Computed values

formula, symmetry, case, method, remark, result, measured
rhombohedral As1 Ga6 P5, R3, -, HSE06@PBE, -, calculated widest DOS gap near the Fermi level E_F 1.895 eV; calculated energy of the lowest unoccupied state relative to the highest occupied state 1.895 eV, -
CaCN2, R-3m, -, HSE06@PBE, -, calculated widest DOS gap near the Fermi level E_F 4.757 eV; calculated energy of the lowest unoccupied state relative to the highest occupied state 4.757 eV, -
NiSi3P4, Fmm2, under +0.75% of biaxial strain in the (110) plane, DFT (PBE), -, calculated widest DOS gap near the Fermi level E_F 0.297 eV; calculated energy of the lowest unoccupied state relative to the highest occupied state 0.297 eV, -
rhombohedral Cd2 Ge1 O6 Si1, R3, "neutral hydrogen in an interstitial position, 40-atom host supercell", r2SCAN+rVV10, -, calculated widest DOS gap near the Fermi level E_F 2.607 eV; calculated energy of the lowest unoccupied state relative to the highest occupied state 0.000 eV, -
Al4PSbAs2, I-4, "neutral As vacancy (site 1 of 2), 32-atom cell", AM05, -, calculated widest DOS gap near the Fermi level E_F 0.311 eV; calculated energy of the lowest unoccupied state relative to the highest occupied state 0.000 eV, -
monoclinic Mo2 S7 Se1 W2, Pm, -, HSE03, -, calculated widest DOS gap near the Fermi level E_F 1.156 eV; calculated energy of the lowest unoccupied state relative to the highest occupied state 1.156 eV, -
Sn3GeO8, C2/m, -, PBE+D3(BJ), -, calculated widest DOS gap near the Fermi level E_F 0.697 eV; calculated energy of the lowest unoccupied state relative to the highest occupied state 0.697 eV, -
Si2GeN4, P1, -, HSE06 hybrid DFT, -, calculated widest DOS gap near the Fermi level E_F 5.331 eV; calculated energy of the lowest unoccupied state relative to the highest occupied state 5.331 eV, -
monoclinic C5 Si4 Sn1, Cm, "neutral silicon vacancy defect (site 3 of 4), 30-atom host supercell", HSE06+D3(BJ), doubtful, calculated widest DOS gap near the Fermi level E_F 0.962 eV; M_tot per cell 0.000 μ_B, -
InAlO3, P63/mmc, "neutral In vacancy, 30-atom cell", HSE03, -, calculated widest DOS gap near the Fermi level E_F 2.723 eV; calculated energy of the lowest unoccupied state relative to the highest occupied state 0.160 eV; M_tot per cell 3 μ_B; largest local spin magnetic moment μ_spin 0.324 μ_B, -
rhombohedral Al2 O3, R-3, -, HSEsol, -, calculated widest DOS gap near the Fermi level E_F 7.751 eV; calculated energy of the lowest unoccupied state relative to the highest occupied state 7.751 eV, "Al2 O3 (α (corundum), R-3c): band gap 9.0 eV (approximate value)"
2H-MoS2, P63/mmc, "ε_biaxial = +3.6%, strain plane (0001)", SCAN, -, calculated widest DOS gap near the Fermi level E_F 0.450 eV; calculated energy of the lowest unoccupied state relative to the highest occupied state 0.450 eV, -
triclinic Hf3 O8 Zr1, P1, -, DFT (PBEsol), -, calculated widest DOS gap near the Fermi level E_F 4.069 eV; calculated energy of the lowest unoccupied state relative to the highest occupied state 4.069 eV, -
Mo4Se7Te, Pm, -, r2SCAN+rVV10, -, calculated widest DOS gap near the Fermi level E_F 0.757 eV; calculated energy of the lowest unoccupied state relative to the highest occupied state 0.757 eV, -
trigonal Cd1 Mg2 Te6 Zn3, P3m1, -, DFT (PBEsol), -, calculated widest DOS gap near the Fermi level E_F 0.983 eV; calculated energy of the lowest unoccupied state relative to the highest occupied state 0.983 eV, -
trigonal Ga4 Se3 Te1, P3m1, "neutral selenium vacancy defect (site 3 of 3), 32-atom host supercell", DFT-LDA, -, calculated widest DOS gap near the Fermi level E_F 0.252 eV; calculated energy of the lowest unoccupied state relative to the highest occupied state 0.252 eV, -
monoclinic I8 Mg1 Pb3, P2/m, "neutral hydrogen in an interstitial position, 24-atom host supercell", HSE06@PBE, -, calculated widest DOS gap near the Fermi level E_F 1.381 eV; calculated energy of the lowest unoccupied state relative to the highest occupied state 1.354 eV; M_tot per cell 1 μ_B; largest local spin magnetic moment μ_spin 0.167 μ_B, -
InGa4AlN6, Cm, "neutral O interstitial, 36-atom cell", PBEsol+D3, -, calculated widest DOS gap near the Fermi level E_F 1.290 eV; calculated energy of the lowest unoccupied state relative to the highest occupied state 1.290 eV, -
hexagonal Mg2 O12 Pb1 S3, P63/m, "neutral magnesium vacancy defect, 36-atom host supercell", SCAN, -, calculated widest DOS gap near the Fermi level E_F 4.304 eV; calculated energy of the lowest unoccupied state relative to the highest occupied state 1.257 eV, -
tetragonal Ba2 Ca1 O6 W1, I4/m, -, HSEsol, -, calculated widest DOS gap near the Fermi level E_F 4.313 eV; calculated energy of the lowest unoccupied state relative to the highest occupied state 4.313 eV, "optical gap 3.6 eV (at room temperature, from the onset of optical absorption)"
Al3GaO6, R3, -, vdW-DF-cx, -, calculated widest DOS gap near the Fermi level E_F 4.491 eV; calculated energy of the lowest unoccupied state relative to the highest occupied state 4.491 eV, "Al3GaO6 (alloy, R-3c): band gap 7.88 eV (film, XPS energy-loss onset)"
monoclinic Cl4 Nb1, C2/m, "bromine substitutional on chlorine (site 1 of 3), 1/24 substitution", vdW-DF-cx, -, calculated widest DOS gap near the Fermi level E_F 0.971 eV; calculated energy of the lowest unoccupied state relative to the highest occupied state 0.971 eV, -
La3ScO6, R3, "Hf substituting for La (site 3 of 3), 1 in 9", DFT (PBEsol), -, calculated widest DOS gap near the Fermi level E_F 2.832 eV; calculated energy of the lowest unoccupied state relative to the highest occupied state 0.422 eV, -
CdIn2SnO6, P-3m1, "Hg substituting for In, 12.5% Hg", r2SCAN+D3(BJ), "doubtful: the run may have ended in a false, metastable or unconverged electronic or spin state", calculated widest DOS gap near the Fermi level E_F 0.319 eV, -